Computed values

TaCo2 [Fd-3m] by PET-OMat-S (machine-learned potential) (remark: without LO-TO splitting) => top zone-centre optical mode 357 cm^-1
cubic ZnTeO₄ [F4̄3m, no. 216] by PBEsol (remark: without LO-TO splitting) => top zone-centre optical mode 884 cm^-1
rhombohedral In₂O₃ [R3m, no. 160] by SevenNet-l3i5+D3(BJ) (machine-learned potential) (remark: without LO-TO splitting) => top zone-centre optical mode 580 cm^-1 [experiment: In2O3 (cubic bixbyite, Ia-3): highest zone-centre phonon = 628 cm⁻¹ (powder, 300 K, Raman scattering)]
trigonal Hg₂SSe [P3m1, no. 156], -1% uniaxial strain along [0001] by PET-OMat-S (machine-learned potential) (remark: without LO-TO splitting) => top zone-centre optical mode 226 cm^-1
AlSb [F-43m] by PBEsol (remark: without LO-TO splitting) => top zone-centre optical mode 311 cm^-1 [experiment: highest zone-centre phonon = 319 cm⁻¹ (infrared reststrahlen reflectivity)]
orthorhombic SnSiO₄ [Cmmm, no. 65], +1.5% biaxial strain in the (010) plane by PBEsol (remark: without LO-TO splitting) => top zone-centre optical mode 800 cm^-1
tetragonal NbVZn₆ [P4/mmm, no. 123] by SevenNet-0 (machine-learned potential) (remark: without LO-TO splitting) => top zone-centre optical mode 232 cm^-1
tetragonal Fe₃Pt₂Co₃ [P4̄m2, no. 115] by PET-OMat-S (machine-learned potential) (remark: without LO-TO splitting) => top zone-centre optical mode 243 cm^-1
rhombohedral NiBi₂SnO₆ [R3, no. 146] by MACE-MPA-0 (machine-learned potential) (remark: without LO-TO splitting) => top zone-centre optical mode 601 cm^-1
trigonal Te [P3₁21, no. 152] by PET-MAD-S 1.6+D3(BJ) (machine-learned potential) (remark: without LO-TO splitting) => top zone-centre optical mode 135 cm^-1 [experiment: highest zone-centre phonon = 142 cm⁻¹ (crystalline tellurium, Raman scattering)]
rhombohedral Ge₅SSe₄ [R3̄m, no. 166] by PET-OMat-S (machine-learned potential) (remark: without LO-TO splitting) => top zone-centre optical mode 222 cm^-1
cubic CuCdSb [F4̄3m, no. 216] by PET-OMat-S (machine-learned potential) (remark: without LO-TO splitting) => top zone-centre optical mode 143 cm^-1
hcp Cu, +3% biaxial strain in the (11-20) plane, other dimensions held by MACE-MPA-0 (machine-learned potential) (remark: without LO-TO splitting) => top zone-centre optical mode 198 cm^-1
cubic Na₃PSe₄ [I4̄3m, no. 217], on the lattice of Na3SbSe4 by PBE (remark: without LO-TO splitting) => top zone-centre optical mode 391 cm^-1
trigonal Sc₃Si₂Cl [P3̄m1, no. 164] by PBEsol (remark: without LO-TO splitting) => top zone-centre optical mode 366 cm^-1
tetragonal BaAl₄ [I4/mmm, no. 139] by PBEsol (remark: without LO-TO splitting) => top zone-centre optical mode 343 cm^-1
hexagonal VC [P6₃/mmc, no. 194] by rev-vdW-DF2 (remark: without LO-TO splitting) => top zone-centre optical mode 723 cm^-1
matlockite-type SrFCl [P4/nmm, no. 129], +3% uniaxial strain along [100], other dimensions held by PBEsol (remark: without LO-TO splitting) => top zone-centre optical mode 300 cm^-1
InN, at 1.5 GPa by PBEsol (remark: without LO-TO splitting) => top zone-centre optical mode 570 cm^-1 [experiment: InN (F-43m): highest zone-centre phonon = 457 cm⁻¹ (film, Raman scattering)]
cristobalite-type BPO₄, +1.5% biaxial strain in the (001) plane by PBEsol (remark: without LO-TO splitting) => top zone-centre optical mode 1103 cm^-1
NiWMoAl [F-43m] by EAM (force field) (remark: without LO-TO splitting) => top zone-centre optical mode 280 cm^-1
orthorhombic Ti₂NiSi₆ [Immm, no. 71] by MACE-MPA-0 (machine-learned potential) (remark: without LO-TO splitting) => top zone-centre optical mode 332 cm^-1
hexagonal CdHgS₂ [P6̄m2, no. 187] by LDA (remark: without LO-TO splitting) => top zone-centre optical mode 279 cm^-1
tetragonal CrMoO₆ [P4mm, no. 99] by PET-OMAD-S (machine-learned potential) (remark: without LO-TO splitting) => top zone-centre optical mode 1047 cm^-1
orthorhombic MgHfZr₂ [Pmm2, no. 25] by PET-MAD-S 1.6 (machine-learned potential) (remark: without LO-TO splitting) => top zone-centre optical mode 251 cm^-1
L12 ZrRh₃ by SevenNet-0 (machine-learned potential) (remark: without LO-TO splitting) => top zone-centre optical mode 143 cm^-1
tetragonal HfTiO₄ [P4/mmm, no. 123], on the lattice of HfZrO4 by PBEsol (remark: without LO-TO splitting) => top zone-centre optical mode 633 cm^-1
cubic Mg₇Zr [Fm3̄m, no. 225] by PBE (remark: without LO-TO splitting) => top zone-centre optical mode 259 cm^-1
Ga2CS [R3m], -1% uniaxial strain along [0001] by PBEsol (remark: without LO-TO splitting) => top zone-centre optical mode 646 cm^-1
delafossite AgAlO₂ [R3̄m, no. 166], -3.6% uniaxial strain along [0001] by PBEsol (remark: without LO-TO splitting) => top zone-centre optical mode 750 cm^-1 [experiment: unstrained AgAlO2 (3-layer polytype, R-3m): highest zone-centre phonon = 711 cm⁻¹ (powder, Raman)]
NiGeAs [F-43m] by MACE-MPA-0 (machine-learned potential) (remark: without LO-TO splitting) => top zone-centre optical mode 160 cm^-1
trigonal Zn₃HgSTe₃ [P3m1, no. 156] by PET-OMat-S (machine-learned potential) (remark: without LO-TO splitting) => top zone-centre optical mode 286 cm^-1